Computed values

According to rMS-RPBEl, CaScSn6 (P4/mmm) has a density of states N(E) averaged over approximately EF ± 0.4 eV of 0.442 states/eV per atom.

At the DFT (PBEsol) level, a Na(Al) center in NiAs-type AlAs (P6₃/mmc) (substituted fraction x = 1/18) shows a density of states N(E) averaged over approximately EF ± 0.4 eV of 0.319 states/eV per atom.

Experiment gives Sb2SSe2 (alloy, Pnma) a band gap of 1.25 eV (nanostructure, optical absorption). At the HSE06+D3(BJ) level, monoclinic Sb₂SSe₂ (Cm) shows a calculated band gap Eg of 0.7 eV.

At the r2SCAN+D3(BJ) level, monoclinic TaSn₂S₃Te₃ (Cm) shows a density of states N(E) averaged over approximately EF ± 0.4 eV of 0.376 states/eV per atom.

According to HSE06 hybrid DFT, tetragonal ordered Mg₀.₅Cd₀.₂₅Hg₀.₂₅Te (I4̄) has a calculated maximum bandgap in the neighbourhood of the Fermi energy of 1.971 eV and a calculated occupied-unoccupied gap of 1.971 eV.

At the DFT (PBEsol) level, the (101) surface of tetragonal BaYCo₄P₄ (P4/mmm) (10.6 Å thin film) shows a surface energy of 1.4 J/m^2.

At the PET-OMAD-S (machine-learned potential) level, N substituting for As (site 1 of 2) in Al8P3As2Sb3 (Cm) (1 in 4) shows a substitutional energy of 0.0 eV.

According to DFT-LDA, a neutral Te(Ag) center (5-fold site) in monoclinic Ag₃TeS₃ (P2₁/m) (periodic cell with 28 atoms) has a density of states N(E) averaged over approximately EF ± 0.4 eV of 0.351 states/eV per atom.